HfReSi (P-62m): calculated and measured properties

Lattice constant a. Calculations give 6.932 Å with r²SCAN. Measurements give 6.924 Å (X-ray powder diffraction).

Lattice constant c. Calculations give 3.38 Å with r²SCAN. In the lab it is 3.389 Å (X-ray powder diffraction).